DFT results

With HSE06, we obtain for Hf2SnSiO8 (Cmm2) a computed band gap of 4.8 eV.

Calculations on NiBiTe (P3m1) with revTPSS yield a density of electronic states g(E) within roughly 0.4 eV on either side of the Fermi level of 0.448 states/eV per atom.

With v2-sregTM, we obtain for Si4GeSn3 (Cm) (-3% uniaxial strain along [100], other dimensions held) a density of electronic states g(E) within roughly 0.2 eV on either side of the Fermi level of 0.029 states/eV per atom.

Calculations on NbTi<sub>3</sub>C<sub>4</sub> (Cmmm) with PBEsol yield an atomic volume of 10 Å³/atom.

With HSE06, we obtain for rocksalt NbC (biaxial ε<sub>∥</sub> = +2%, (110) plane) an atomic volume of 11 Å³/atom. As measured, unstrained NbC (Fm-3m) has a volume of 11.16 Å³/atom (diffraction).

Calculations on Pt<sub>3</sub>Zn<sub>5</sub> (Cmmm) with PBEsol yield an atomic volume of 14 Å³/atom.

Calculations on HfTiNS (P-3m1) with LDA yield a computed band gap of 0.0 eV.

With PET-OMat-S (machine-learned potential), we obtain for Lu<sub>3</sub>Zn<sub>2</sub>Ga (P4/mmm) (remark: without LO-TO splitting) a top zone-centre optical mode of 137 cm^-1.

Calculations on CaZn<sub>4</sub> (I4/mmm) with PET-MAD-S 1.6 (machine-learned potential) (remark: doubtful: it relaxed to a cell whose proportions differ from the given one's by over 8%) yield an atomic volume of 18 Å³/atom.

Calculations on RhAuAg<sub>4</sub> (Pmmm) with N12 yield an atomic volume of 17 Å³/atom.

Calculations on Ba<sub>2</sub>CaWO<sub>6</sub> (C2/m) (-1% uniaxial deformation along [001]) with PBEsol yield a strain energy E<sub>s</sub> of 0.744 meV/atom and a uniaxial normal stress (compression negative) of -1.635 GPa.

Calculations on AgCuSn (Pmc21) with HISS yield a density of electronic states g(E) within roughly 0.4 eV on either side of the Fermi level of 0.240 states/eV per atom.

Calculations on ordered Ga<sub>0.75</sub>Al<sub>0.25</sub>P<sub>0.5</sub>As<sub>0.5</sub> (Amm2) with r2SCAN+D3(BJ)-ATM (remark: doubtful: it includes the strain energy of another functional's geometry) yield a ΔH<sub>f</sub> of -0.5 eV/atom.

With rMS-RPBEl, we obtain for C15 LaIr<sub>2</sub> a density of electronic states g(E) within roughly 0.2 eV on either side of the Fermi level of 0.612 states/eV per atom.

Calculations on TiAl<sub>2</sub> (Cmcm) with LDA (VWN) yield a density of electronic states g(E) within roughly 0.2 eV on either side of the Fermi level of 0.744 states/eV per atom.

Calculations on Mg4STe3 (P3m1) with PBEsol yield an incompressibility of 39 GPa.

Calculations on Sc4AlGa3 (Cm) (at 10 GPa) with PBEsol yield an atomic volume of 17 Å³/atom.

Calculations on Pt<sub>2</sub>Sn (I4/mmm) with TASK yield a density of electronic states g(E) within roughly 0.2 eV on either side of the Fermi level of 0.314 states/eV per atom and a ⟨v<sub>F</sub>⟩ of 11.56 10⁵ m/s.

With MACE-MPA-0 (machine-learned potential), we obtain for Ba<sub>2</sub>LaTaO<sub>6</sub> (R-3) (+2.4% biaxial strain parallel to (10-10), zero out-of-plane strain) a lowest Γ-point phonon frequency excluding acoustic modes (imaginary reported as negative) of 22.72 cm^-1.

Calculations on ordered TiSi<sub>0.5</sub>Ge<sub>1.5</sub> (P3m1) with PET-MAD-S 1.6 (machine-learned potential) (remark: doubtful: it relaxed to a cell whose proportions differ from the given one's by over 8%) yield a ΔH<sub>f</sub> of 0.4 eV/atom.

With r²SCAN, we obtain for RbNa<sub>4</sub>CuO<sub>2</sub>Se (P4/mmm) an electron effective mass m* of 0.67 mₑ.

Calculations on BaZn<sub>2</sub>Si (R-3m) with LDA yield a density of electronic states g(E) within roughly 0.2 eV on either side of the Fermi level of 0.580 states/eV per atom and a ⟨v<sub>F</sub>⟩ of 5.109 10⁵ m/s.

Calculations on Y2ZnPd3 (R-3m) with HSE06 yield an atomic volume of 19 Å³/atom.

With HSE06, we obtain for ordered HfSi<sub>0.5</sub>Ge<sub>0.5</sub> (Amm2) (in the Ti<sub>2</sub>SiGe lattice) (remark: doubtful) a ⟨v<sub>F</sub>⟩ of 5.859 10⁵ m/s.

Calculations on NiC<sub>2</sub>N<sub>2</sub>Se<sub>2</sub> (C2/m) with rVV10 (remark: doubtful: the gap is so narrow that the bands may be inverted) yield a directionally averaged hole effective mass (harmonic mean) of 0.642 mₑ.

Calculations on Ca<sub>4</sub>Co<sub>4</sub>BCSi<sub>2</sub> (C2/m) with r²SCAN yield a density of electronic states g(E) within roughly 0.4 eV on either side of the Fermi level of 0.452 states/eV per atom, a highest Γ-point phonon frequency of the simulation cell of 935.1 cm^-1 and a mixing energy relative to Ca<sub>2</sub>Co<sub>2</sub>CSi and Ca<sub>2</sub>Co<sub>2</sub>BSi in the Immm structure of 1.211 meV/atom.

Calculations on Ag<sub>2</sub>ZnSiS<sub>2</sub>Se<sub>2</sub> (C2) with HSE06 yield a computed band gap of 1.8 eV.

With r2SCAN+SOC, we obtain for Zr<sub>2</sub>Mg (I4/mmm) (remark: doubtful: it includes the strain energy of another functional's geometry) a ΔH<sub>f</sub> of 0.0 eV/atom.

With r²SCAN, we obtain for CoPdNi<sub>4</sub> (Cmmm) (biaxial ε<sub>∥</sub> = +1.5%, (001) plane) an atomic volume of 11 Å³/atom.

Calculations on Pb<sub>4</sub>HgS<sub>3</sub>Se<sub>2</sub> (R3m) with HSE03+SOC (remark: doubtful) yield an electron effective mass m* of 0.27 mₑ.

With r²SCAN, we obtain for CaMo2O5 (P21/m) (-1.5% biaxial strain in the (100) plane) a lowest Γ-point phonon frequency excluding acoustic modes (imaginary reported as negative) of -203.7 cm^-1.

Calculations on Al<sub>2</sub>S<sub>2</sub>Se (Imm2) with mBJ yield a directionally averaged hole effective mass (harmonic mean) of 0.893 mₑ.